ordered Hf₀.₂₅Zr₀.₅Ti₀.₂₅O₂ (Cmmm), -1% biaxial strain in the (001) plane by PET-MAD-S 1.6 (machine-learned potential) → volume per atom 12.0 Å^3/atom
FeZnSSe (Cm), +2.4% biaxial strain in the (001) plane by PBE → volume per atom 21.7 Å^3/atom
In₃Te₄ (R3̄m) by PBE+D3(BJ) → volume per atom 30.2 Å^3/atom
ordered W₀.₅Mo₀.₅O₃ (P4cc), -2.25% biaxial strain in the (001) plane by r²SCAN → volume per atom 13.1 Å^3/atom
ordered Mg₀.₆₂₅Zn₀.₃₇₅O (R3m), +1% biaxial strain in the (0001) plane by SevenNet-0 (machine-learned potential) → volume per atom 10.1 Å^3/atom
Ni3AuCu2Sn2 (Pm) by r²SCAN → volume per atom 14.0 Å^3/atom
Na₂MgSe₂ (Ibam), +2.4% uniaxial strain along [001] by PBEsol → volume per atom 25.4 Å^3/atom
Ba2ZrTiO6 (Fm-3m) by SCAN → volume per atom 13.7 Å^3/atom
ScInN2 (P4/mmm), +1% uniaxial strain along [001] by PBEsol → volume per atom 12.2 Å^3/atom
ordered Sn₀.₃Si₀.₇ (I4̄m2), +0.75% uniaxial strain along [001] by r²SCAN → volume per atom 24.1 Å^3/atom
Cu2PbNP (P4/mmm) by WC → volume per atom 15.7 Å^3/atom
AgS₄Cl (I4₁/amd) by WC (remark: doubtful: the cell's symmetry or starting geometry may have kept it from a lower structure) → volume per atom 24.2 Å^3/atom
ZnS (P6₃mc) by PET-MAD-S 1.6 (machine-learned potential) → volume per atom 19.6 Å^3/atom; vs lab value: ZnS (8-layer polytype, P63mc): volume 19.71 Å³/atom (diffraction)
Hf₂N (P4₂/mnm), at 4 GPa by r²SCAN → volume per atom 15.0 Å^3/atom
NiFe (Pm3̄m), at 5 GPa by EAM (force field) → volume per atom 11.1 Å^3/atom; vs lab value: NiFe (P4/mmm) at ambient pressure: volume 11.49 Å³/atom (diffraction)
rocksalt GeSe (Fm3̄m) by rev-vdW-DF2 → volume per atom 22.9 Å^3/atom; vs lab value: GeSe (Pnma): volume 22.91 Å³/atom (diffraction)
orthorhombic tridymite (SiO2) (C2221) by rigid-ion Morse (force field) → volume per atom 15.2 Å^3/atom; vs lab value: volume 15.08 Å³/atom (diffraction)
Ti₃MoAl₈ (Imm2), -3% biaxial strain in the (001) plane by PBEsol → volume per atom 14.8 Å^3/atom
TiCuAs (P6₃/mmc) by PBE → volume per atom 15.2 Å^3/atom
Al₂S₃ (R3̄c) by PET-MAD-S 1.6 (machine-learned potential) → volume per atom 17.3 Å^3/atom
CoB (Pnma), at 5 GPa by PET-OMat-S (machine-learned potential) → volume per atom 7.6 Å^3/atom; vs lab value: CoB (Pnma) at ambient pressure: volume 7.86 Å³/atom (diffraction)
half-Heusler MgCuSb (F4̄3m) by PET-MAD-S 1.6 (machine-learned potential) → volume per atom 19.7 Å^3/atom; vs lab value: volume 19.55 Å³/atom (diffraction)
Al₃As₂Sb (P3m1) by SevenNet-l3i5 (machine-learned potential) → volume per atom 25.9 Å^3/atom
Sn₆S₅Se (Amm2), at 0.5 GPa by PET-OMAD-S (machine-learned potential) → volume per atom 23.1 Å^3/atom